Computed values

| crystal | symmetry | system | theory | remark | result | observed |
|---|---|---|---|---|---|---|
| CClN | Pmmn | - | optB88-vdW | - | computed minimum direct band gap 5.622 eV | - |
| CuAuLi8 | I41/a | (001) biaxial strain, ε = +1% | LDA+SOC | - | electronic DOS in a window of about ±0.4 eV centered on the Fermi energy 0.358 states/eV per atom; strain energy 0.450 meV/atom; mean in-plane normal stress in the tension-positive convention 0.409 GPa | - |
| Y6As5S | C2/m | +3% biaxial strain in (001), no Poisson relaxation | r2SCAN meta-GGA | - | mean NN distance 2.938 Å; distance from yttrium to the closest atom in its first coordination shell 2.927 Å; maximum first-shell Y–neighbour separation r_max 2.967 Å | - |
| ZnSnAsP | I212121 | +3.6% uniaxial strain along [100], other dimensions held | GW (G0W0 from r²SCAN) | - | computed bandgap energy 0.9 eV | - |
| nickel disulphide | P63mc | uniaxial strain ∥ [11-20]: -1.2% | rVV10 | - | electronic DOS in a window of about ±0.2 eV centered on the Fermi energy 0.380 states/eV per atom; strain energy 1.011 meV/atom; σ (uniaxial, tension positive) -1.665 GPa | - |
| NbSeSH | R3m | uniaxial strain ∥ [11-20]: -3% | TM | - | hole effective mass mh* harmonically averaged over directions 0.714 m_0 | - |
| Pt2NiAl3 | P4/mmm | - | r2SCAN meta-GGA | - | 589 nm reflectivity 40.06 %; n(589 nm) 2.194; extinction coefficient at 589 nm 2.107; n(193 nm) 2.047; extinction coefficient at 193 nm 1.768 | - |
| Fe5CoRh2 | I4/mmm | - | PBEsol+DMFT | - | largest screened d-shell local moment in the paramagnetic phase 2.485 μ_B; largest instantaneous d-electron local moment 2.733 μ_B | - |
| Sc3Zr3MnSb2 | P-62m | - | PET-OMat-S (machine-learned potential) | - | isotropic shear modulus μ (Hill approximation) 37.34 GPa; aggregate Young's modulus Y (VRH) 97.54 GPa; C11 137.8 GPa; C12 63.87 GPa; C13 67.77 GPa; C33 93.55 GPa | - |
| Cu2NiSn | R3m | at 7.5 GPa | HSE06 hybrid DFT | - | atomic volume 13 Å3/atom | Cu2NiSn (Fm-3m) at ambient pressure: volume = 13.26 Å³/atom (diffraction) |
| lanthanum fluoroselenide | P63/mmc | +2% biaxial strain in (0001), no Poisson relaxation | DFT-LDA | - | computed bandgap energy 1.6 eV | unstrained LaSeF (P63/mmc): band gap = 2.81 eV (powder, diffuse reflectance) |
| HfTiS3Se | Cm | [001]–[010] shear strain: +5.4% | GW (G0W0 from HSE06) | - | computed bandgap energy 1.1 eV | - |
| C4H7BrINS2 | Cc | - | rVV10 | doubtful | electron effective mass 6.70 m_0 | - |
| Nb2RuIrO8 | Imm2 | +1% biaxial strain in the (001) plane | r2SCAN meta-GGA | - | atomic volume 11 Å3/atom | - |
| Cu3AgPb2S4Se2 | P1 | - | PET-OMat-S (machine-learned potential) | - | formation energy from the elements -0.2 eV per atom | - |
| C18H16N2O4 | P-1 | (100) biaxial strain, ε = -2% | HSE06+D3 | - | atomic volume 9 Å3/atom | unstrained C18H16N2O4 (P-1): volume = 9.92 Å³/atom (293 K, diffraction) |
| Al3B5N5Sb3 | P3m1 | - | rev-vdW-DF2 | - | formation energy from the elements 0.1 eV per atom | - |
| Au6Pd2Sn3Sb | Pmm2 | - | r2SCAN meta-GGA | - | electronic DOS in a window of about ±0.4 eV centered on the Fermi energy 0.434 states/eV per atom | - |
| Hf2V3Rh | R-3m | (0001) biaxial strain, ε = +0.5% | OFR2 | - | electronic DOS in a window of about ±0.2 eV centered on the Fermi energy 0.597 states/eV per atom | - |
| PtAuAs2 | P-3m1 | - | PET-OMat-S (machine-learned potential) | without LO-TO splitting | maximum zone-center phonon frequency (no LO-TO splitting) 162 cm⁻¹ | - |
| C6H8B2O4 | P-1 | (010) biaxial strain, ε = +2.4% | HSE06+D3 | doubtful | hole effective mass mh* harmonically averaged over directions 1.668 m_0 | - |
| Ag4Cd2SiGeS8 | Pm | (001) biaxial strain, ε = -2% | HSE06 hybrid DFT | - | atomic volume 22 Å3/atom | - |
| TiNiAgAl | F-43m | - | DFT-LDA | - | formation energy from the elements -0.2 eV per atom | - |
| zinc-blende magnesium selenide | - | [001]–[110] shear strain: +3.38% | PBEsol+D3(BJ) | - | computed bandgap energy 2.5 eV | unstrained MgSe (zinc blende, F-43m): band gap = 4.05 eV (300 K) |
| BeHg2Zn2Se5 | R3m | - | r2SCAN meta-GGA | - | electron effective mass 0.07 m_0 | - |
| CrGaB2O6 | R-3 | uniaxial strain ∥ [0001]: +0.75% | rSCAN | - | maximum spin magnetic moment on a single atom 2.741 μ_B | - |
| Zn2HfSiO6 | R3 | - | DFT (PBEsol) | - | static εr 28 | - |
| Ca3FeRuS8 | R3m | - | r2SCAN meta-GGA | - | atomic volume 22 Å3/atom | - |
| Fe6BSi2 | P-62m | (0001) biaxial strain, ε = +1.5% | r2SCAN meta-GGA | - | net magnetic moment μ 1.5 Bohr magnetons per atom | - |
| BNT | R3 | (0001) biaxial strain, ε = +1.2% | DFT-LDA | - | electron effective mass 0.83 m_0 | - |
| TiAu4 | I4/m | - | TPSS | - | electronic DOS in a window of about ±0.2 eV centered on the Fermi energy 0.694 states/eV per atom | - |
| Ca2YTe3 | P-3m1 | - | DFT-LDA | - | wavenumber of the lowest-lying optical phonon at the Brillouin zone centre (negative if imaginary) 77.25 cm⁻¹ | - |